Simulation summary

## CdNa2S3SeSi (Cmc21)
DFT (PBEsol) results
electron effective mass: 0.26 m_0

## BBrO3Sn2 (P321), same cell size and shape as Pb2BO3Br
HSE06 hybrid DFT results
computed VBM–CBM gap: 3.56 eV

## BaCaO6Sn2 (P4/mmm)
r2SCAN meta-GGA results
ΔHf: -2.43 eV/atom

## orthorhombic ZnGeN2 (Pna21), -1% uniaxial strain along [001]
r2SCAN meta-GGA results
longest Ge bond length in the first coordination shell: 1.867 angstrom
average transverse strain: 0.202 %

## Mn2Se6Ti (P-3m1), same cell size and shape as TiMn2S6
mBEEF results
magnetic moment: 0.63 μ_B/atom

## C4CrV2Zr (R3m), same cell size and shape as ZrNb2CrC4
r2SCAN meta-GGA results
remark: doubtful
average nearest-neighbor distance: 2.205 angstrom
avg. NN distance at the V site (6 neighbors): 2.195 angstrom

## H4SrTi (R-3m), 8 GPa
r²SCAN+SOC results
atomic volume: 9.7 Å³ per atom

## CdO6STi (P-31c)
HSE06 hybrid DFT results
computed minimum vertical band gap: 4.141 eV

## BrKO3 (P21/m)
AM05 results
atomic volume: 19.1 Å³ per atom
observed: BrKO3 (R3m): volume 16.95 Å³/atom (diffraction)

## Co2Mo3Nb4 (P-3m1)
PET-OMat-S (machine-learned potential) results
G_Hill: 65.50 GPa
Young's modulus (Voigt–Reuss–Hill average): 176.3 GPa
second-order elastic constant C11: 281.6 GPa
second-order elastic constant C12: 145.5 GPa
second-order elastic constant C13: 148.4 GPa
second-order elastic constant C33: 269.3 GPa

## BaCdTiSe4 (P21/m), +2% biaxial strain in the (100) plane
r2SCAN meta-GGA results
atomic volume: 30.1 Å³ per atom

## orthorhombic SrSnO3 (Pnma), +5.4% shear strain between [001] and [010]
GW (G0W0@r²SCAN) results
computed VBM–CBM gap: 3.89 eV
observed: unstrained SrSnO3 (perovskite, Pnma): optical gap 4.06 eV

## Co2NiPd (P3m1)
PBEsol+DMFT results
largest paramagnetic-state d-shell local moment at long times: 1.092 Bohr magnetons
max. instantaneous d moment: 1.726 Bohr magnetons
quasiparticle mass enhancement factor m*/mb: 2.458

## Co3Pt2 (P-3m1)
BLYP results
density of states N(E) averaged over approximately EF ± 0.2 eV: 1.681 states/eV per atom
spin polarization ratio near the Fermi energy: -87.21 %
maximum site-projected spin moment: 1.949 Bohr magnetons

## As3Ga5InSb3 (Pmm2)
MS1 results
atomic volume: 26.9 Å³ per atom

## Pt8Cd (I4/mmm)
r2SCAN meta-GGA results
computed VBM–CBM gap: 0.00 eV